Computed values

## MgZn₂O₃ (Cm, No. 8), Cm site ordering, fraction of unlike pairs = 39%
HSE06@PBE results
calculated minimum direct band gap: 3.285 eV
experimental value: MgZn2O3 (alloy, P63mc): band gap 3.99 eV (film, optical transmission)

## β-Si3N4 (P63/m)
HSE06 results
calculated minimum direct band gap: 5.987 eV
experimental value: Si3N4 (Fd-3m): band gap 5.05 eV